{"formula": "MnCr2O4", "sg": "Fd-3m", "xc": "r2SCAN+U", "cell volume per atom [Å3/atom]": 11, "measured": "volume = 10.72 Å³/atom (diffraction)"}